CdZnSn2As4 (#82), at p = 1.5 GPa | HSE | calculated smallest direct gap 0.572 eV
In2GaAlP4 (Pm) | evGW0@r²SCAN | calculated smallest direct gap 1.969 eV
GaAl2As2Sb (#44), (010)-plane biaxial strain: +2.4% | HSE | calculated smallest direct gap 1.592 eV
Zr3SSe5 (#156) | r²SCAN0 | calculated smallest direct gap 2.599 eV
LiAgGa2S4 (#82), at the lattice parameters of LiAgGa2Se4 | PBEsol+D3(BJ) | calculated smallest direct gap 1.446 eV
In3Ga5P2As6 (R3m) | CAM-B3LYP | calculated smallest direct gap 2.941 eV
ZrSnPtS6 (P3m1) | HSE | calculated smallest direct gap 2.068 eV
SnGe3Se4 (#156) | HSE | calculated smallest direct gap 1.277 eV
Sn2PtS3Se3 (#8), at p = 1 GPa | r²SCAN+rVV10 | calculated smallest direct gap 1.445 eV
AgInBr4 (#82), at p = 3 GPa | HISS+SOC | calculated smallest direct gap 3.642 eV
Pb4SSe2Te (#160), (11-20)-plane biaxial strain: -1.5% | HSE | calculated smallest direct gap 0.814 eV | energy relative to the unstrained cell 4.108 meV/atom | mean in-plane stress, positive in tension -1.506 GPa
In2AlSb3 (#156) | GGA-PBEsol (remark: doubtful: the gap is so narrow that the bands may be crossed or inverted) | calculated smallest direct gap 0.111 eV
SrB2HfO6 (#167), at the lattice parameters of BaB2HfO6 | GGA-PBEsol | calculated smallest direct gap 4.952 eV
silica (#5), -2.4% (010) biaxial strain, out-of-plane dimension fixed | PBEsol+D3(BJ) | calculated smallest direct gap 5.816 eV; vs experimental value: unstrained SiO2 (P42/mnm): optical gap 8.75 eV (single crystal, 290 K, optical absorption threshold)
AgSnGaF6 (#143), (0001)-plane biaxial strain: +3% | RS-DDH | calculated smallest direct gap 6.595 eV
skutterudite iridium triantimonide, -2.4% (111) biaxial strain, out-of-plane dimension fixed | HSE | calculated smallest direct gap 0.886 eV
WMo3Se8 (P-6m2), +0.75% uniaxial strain along [11-20] | r²SCANh | calculated smallest direct gap 1.714 eV
Y2InCu3O6 (#12), at p = 12 GPa | r²SCAN | calculated smallest direct gap 2.444 eV
YAlN2 (#156), +3% strain along [1-100], no Poisson relaxation | HSE | calculated smallest direct gap 3.333 eV
InSbS3 (#12), (100)-plane biaxial strain: -0.5% | v2-sregTM | calculated smallest direct gap 1.454 eV
Mo2WSi6 (#21) | HSE | calculated smallest direct gap 1.068 eV | hole mass (harmonic mean over directions) 0.428 m_e
B2NP (Pmn21) | GGA-PBEsol | calculated smallest direct gap 0.623 eV
Na4AuBr3 (Cmmm) | HSE | calculated smallest direct gap 2.955 eV
B3N2P (#119), +4.5% axial strain in the [100] direction | GLLB-SC | calculated smallest direct gap 1.989 eV
YCd2SbO6 (R3) | GW (G0W0@HSE06) | calculated smallest direct gap 4.113 eV
BeMg2Zn2Te5 (#160), -1.2% axial strain in the [1-100] direction | GGA-PBEsol | calculated smallest direct gap 1.576 eV
BeZn2Se2Te (#156) | HSE | calculated smallest direct gap 2.321 eV
zinc oxide (#156) | M08-HX | calculated smallest direct gap 5.926 eV; vs experimental value: ZnO (P63mc): band gap 3.2 eV (bulk)
Al4GaN5 (Immm), -3.6% biaxial strain in the (001) plane | vdW-DF-cx | calculated smallest direct gap 3.070 eV
Ba2CaH6 (#225) | GGA-PBEsol | calculated smallest direct gap 2.105 eV
YGa4AlN6 (#156) | HSE | calculated smallest direct gap 3.045 eV
Sr2Sc3InO8 (#8) | r²SCAN | calculated smallest direct gap 3.598 eV